Within DFT-PBEsol, kesterite-type Cu₂MnSnS₄ (on the lattice of Cu2MgSnS4) is found to have a DOS within ~0.2 eV of EF of 0.104 states/eV per atom, a spin polarization ratio near the Fermi energy of -4.56 % and a largest local magnetic moment (spin contribution) of 4.044 μB. Experimentally, Cu2MnSnS4 (I-42m) has an ordered moment of 4.28 μB (for Mn, at 2 K, by neutron diffraction, on a single crystal). TiFeCoSi [F-43m] (on the lattice of CrFeCoSi) was studied in DFT-PBEsol, where its DOS within ~0.2 eV of EF equals 0.504 states/eV per atom, its mean Fermi speed equals 2.177 10⁵ m/s, its spin polarization ratio near the Fermi energy equals 85.95 % and its largest local magnetic moment (spin contribution) equals 0.573 μB. Within OFR2, Pd₂CuZn [P4mm] is found to have a DOS within ~0.2 eV of EF of 0.359 states/eV per atom and a mean Fermi speed of 6.890 10⁵ m/s. Ba₂LiCu [P4/mmm] was studied in r2SCAN+D3(BJ), where its DOS within ~0.2 eV of EF equals 0.924 states/eV per atom. Within mBEEF, Zr2CAs [R3m] is found to have a DOS within ~0.2 eV of EF of 0.585 states/eV per atom and a mean Fermi speed of 3.651 10⁵ m/s. NbRu₂Al [Fm-3m] (+1.6% uniaxial strain along [001], other dimensions held) was studied in WC, where its DOS within ~0.2 eV of EF equals 0.075 states/eV per atom. WCo₅ [P-62m] (on the lattice of CuCo5) was studied in DFT-r2SCAN, where its DOS within ~0.2 eV of EF equals 0.959 states/eV per atom, its spin polarization ratio near the Fermi energy equals -32.85 % and its largest local magnetic moment (spin contribution) equals 1.444 μB. SrCdSn [P6₃mc] was studied in vdW-DF-cx, where its DOS within ~0.2 eV of EF equals 0.108 states/eV per atom. V₂In [I4/mmm] was studied in r2SCAN+D3(BJ), where its DOS within ~0.2 eV of EF equals 0.629 states/eV per atom, its mean Fermi speed equals 3.842 10⁵ m/s, its directionally averaged bare plasma frequency equals 4.244 eV, its Drude plasma frequency for light polarized in the basal plane equals 4.961 eV, its orientation-averaged ρλ product equals 11.95 10⁻¹⁶ Ω m² and its basal-plane ρλ equals 8.709 10⁻¹⁶ Ω m². Within r2SCAN+rVV10, rhombohedral LaFeO₃ is found to have a DOS within ~0.2 eV of EF of 0.212 states/eV per atom, a spin polarization ratio near the Fermi energy of -17.22 % and a largest local magnetic moment (spin contribution) of 4.010 μB. In the lab, LaFeO3 (Pnma) shows an ordered moment of 4.65 μB (for Fe, 43 K, neutron powder diffraction). MgPdCuGa [F-43m] was studied in rVV10+SOC, where its DOS within ~0.2 eV of EF equals 0.314 states/eV per atom, its mean Fermi speed equals 10.63 10⁵ m/s, its GH equals 27.90 GPa, its Young's modulus E in the Hill approximation equals 76.67 GPa, its C11 equals 113.9 GPa and its C12 equals 94.80 GPa. BaMgGa [P4/nmm] was studied in LAK, where its DOS within ~0.2 eV of EF equals 0.661 states/eV per atom. Within MS0, TiVCo2As2 [P-4m2] is found to have a DOS within ~0.2 eV of EF of 0.214 states/eV per atom, a spin polarization ratio near the Fermi energy of 93.45 % and a largest local magnetic moment (spin contribution) of 1.220 μB. Within DFT-PBEsol, As₂O₂Te [I4/mmm] is found to have a DOS within ~0.2 eV of EF of 0.130 states/eV per atom. Within rev-vdW-DF2, ordered Hf₀.₅Zr₀.₅AgCuAl [P-4m2] is found to have a DOS within ~0.2 eV of EF of 0.349 states/eV per atom. NiPt₅Fe₂ [I4/mmm] (-2.4% biaxial strain in the (001) plane) was studied in DFT (LDA), where its DOS within ~0.2 eV of EF equals 1.226 states/eV per atom, its spin polarization ratio near the Fermi energy equals -56.80 % and its largest local magnetic moment (spin contribution) equals 2.987 μB.